{"formula": "β-cristobalite SiO2(110) surface", "sg": "I-42d", "case": "12.5 Å film", "xc": "PBE+D4", "E_vac − E_VBM [eV]": 8.40, "experiment": "SiO2 (amorphous): ionisation energy = 9.4 eV"}
{"formula": "monoclinic InGaO3(100) surface", "case": "6.4 Å film", "xc": "DFT (PBEsol)", "average distance from each atom to its closest neighbor [Å]": 1.913, "vertical distance between the film's topmost and bottommost nuclei [Å]": 4.285, "smallest interatomic separation [Å]": 1.850}
{"formula": "wurtzite InAs", "sg": "P63mc", "case": "(10-10) surface, 11.1 Å film", "xc": "DFT (LDA)", "electron affinity [eV]": 4.42, "experiment": "InAs (F-43m): electron affinity = 4.9 eV"}
{"formula": "alpha-GeSe", "case": "2D form, 1 layer", "xc": "rev-vdW-DF2", "average distance from each atom to its closest neighbor [Å]": 2.544, "z_max − z_min of the atomic positions [Å]": 2.586, "a-axis lattice constant [Å]": 3.953, "b lattice parameter [Å]": 4.257}
{"formula": "ferroelectric orthorhombic HfO2(100) surface", "case": "7.8 Å film", "xc": "DFT (PBEsol)", "remark": "doubtful: the cells may differ in a second way, such as a distortion that only some of them made, so their differences needn't come from the stated change", "electron affinity [eV]": 3.11, "experiment": "HfO2 (phase not stated): electron affinity = 2.5 eV"}
{"formula": "TiNbO4", "sg": "I-4m2", "xc": "r2SCAN+rVV10", "remark": "doubtful: it includes the strain energy of another functional's geometry", "ΔH_f [eV/atom]": -3.11}
{"formula": "antifluorite K2Te(111) surface", "case": "9.5 Å film", "xc": "HSE06@PBE", "calculated min. direct gap [eV]": 2.793}
{"formula": "InGa2N3", "sg": "P3m1", "case": "neutral N vacancy (site 2 of 6), 36-atom cell, from the pure elements", "xc": "DFT (PBE)", "remark": "doubtful: it includes the strain energy of another functional's geometry", "defect formation enthalpy ΔH_f [eV]": 3.19}
{"formula": "ordered In0.5Al0.5As0.5P0.5", "sg": "Pmm2", "case": "V_In[0] defect, 32-atom cell", "xc": "DFT (PBEsol)", "mean outward NN displacement Δr around the defect [Å]": -0.314, "maximum displacement of a host atom from its unrelaxed position [Å]": 0.554}
{"formula": "ordered W0.5Mo0.5Se2", "sg": "Pmma", "case": "2D form, 2 layers", "xc": "HSE06@PBE", "calculated VBM–CBM gap [eV]": 1.68, "experiment": "W0.5Mo0.5Se2 (monolayer, P63/mmc): optical gap = 1.65 eV (monolayer, 12 K, photoluminescence)"}
{"formula": "Zr2Si(101) surface", "sg": "I4/mcm", "case": "8.2 Å film", "xc": "DFT (PBEsol)", "average distance from each atom to its closest neighbor [Å]": 2.707, "vertical distance between the film's topmost and bottommost nuclei [Å]": 6.644, "smallest interatomic separation [Å]": 2.607}
{"formula": "Y3ScCu4", "sg": "Im-3m", "case": "V_Y[0] defect, 32-atom cell, from the pure elements", "xc": "PET-MAD-S 1.6 (machine-learned potential)", "defect formation enthalpy ΔH_f [eV]": 2.29}
{"formula": "BaZrO3", "sg": "R-3m", "case": "Bi_Zr defect, under -2% of biaxial strain in the (111) plane, 14.3% Bi", "xc": "DFT (PBE)", "calculated widest band gap in the vicinity of the Fermi level [eV]": 1.629, "calculated HOMO-LUMO energy gap ΔE_HL [eV]": 0.279, "experiment": "undoped BaZrO3 (Pm-3m): band gap = 4.93 eV (powder, diffuse reflectance)"}
{"formula": "layered hexagonal AlN", "sg": "P6_3/mmc", "case": "Mg_Al defect, 1 in 16", "xc": "DFT (PBEsol)", "ΔE_sub [eV]": 2.52}
{"formula": "anatase TiO2", "sg": "I41/amd", "case": "(110) surface, 12.0 Å film", "xc": "Buckingham (force field)", "surface energy per unit area [J m⁻²]": 2.20, "experiment": "TiO2 (anatase, I41/amd): mean surface energy = 0.74 J/m² (anhydrous surface)"}
{"formula": "CoRh(110) surface", "sg": "P4/mmm", "case": "5.6 Å film", "xc": "DFT (LDA)", "net magnetic moment μ [μB per atom]": 0.86}
{"formula": "YTaO4(100) surface", "sg": "P2_1", "case": "15.3 Å film", "xc": "HSE06@PBE", "E_vac − E_VBM [eV]": 7.99}
{"formula": "ordered Zr0.5Ti0.5N(10-10) surface", "sg": "R-3m", "case": "3.6 Å film", "xc": "RPBE", "E_vac − E_F [eV]": 1.81}
{"formula": "TlGaSeTe", "sg": "P-3m1", "case": "sheet, 2 layers", "xc": "PBE+D3(BJ)", "cleavage energy [J m⁻²]": 0.29}
{"formula": "ordered InSb0.5P0.5", "sg": "P-4m2", "xc": "revTPSS", "calculated VBM–CBM gap [eV]": 0.00}
{"formula": "CdZnBr4", "sg": "C2/m", "xc": "PBE+D3(BJ)", "ΔH_f [eV/atom]": -1.03}
{"formula": "Zr3WMo2N6", "sg": "P1", "case": "Mo_Zr[0] defect (site 2 of 3), 36-atom cell, from the pure elements", "xc": "PET-OMAD-S (machine-learned potential)", "defect formation enthalpy ΔH_f [eV]": 2.09}
{"formula": "Fe3Ni5", "sg": "Amm2", "xc": "PET-OMat-S (machine-learned potential)", "incompressibility [GPa]": 241}
{"formula": "CsTl3Sn2Cl12", "sg": "P-4m2", "xc": "PET-OMat-S (machine-learned potential)", "volume per atom [Å³/atom]": 31.2}
{"formula": "Nb4ZnAg2Al6Si3", "sg": "Pmm2", "xc": "DFT (PBEsol)", "volume per atom [Å³/atom]": 15.5}
{"formula": "rock-salt MgS(110) surface", "sg": "Fm-3m", "case": "11.0 Å film", "xc": "DFT (PBEsol)", "E_vac − E_VBM [eV]": 5.12}
{"formula": "SnSeTe", "sg": "P3m1", "xc": "DFT (r2SCAN)", "calculated VBM–CBM gap [eV]": 0.00}
{"formula": "YAl2InN4", "sg": "Pmmm", "xc": "PET-OMAD-S (machine-learned potential)", "ΔH_f [eV/atom]": -0.78}
{"formula": "InGaSe2", "sg": "R3m", "case": "sheet, 2 layers", "xc": "PET-MAD-S 1.6+D3(BJ) (machine-learned potential)", "cleavage energy [J m⁻²]": 0.30}
{"formula": "NbW3S4Se4", "sg": "Pm", "case": "V_Se[0] defect (site 1 of 4), 24-atom cell, from the pure elements", "xc": "PBE+D3(BJ)", "defect formation enthalpy ΔH_f [eV]": 3.20}
{"formula": "ordered CdSe0.5S0.5", "sg": "Cm", "xc": "DFT (PBEsol)", "crystallographic density D_x [g/cm³]": 5.290, "average distance from each atom to its closest neighbor [Å]": 2.549, "a-axis lattice constant [Å]": 7.296, "b lattice parameter [Å]": 12.63, "c [Å]": 6.863, "β (conventional cell) [deg]": 90.00}
{"formula": "β-Ga2O3", "sg": "C2/m", "case": "(110) surface, 9.0 Å film", "xc": "DFT (PBE)", "vertical distance between the film's topmost and bottommost nuclei [Å]": 8.252}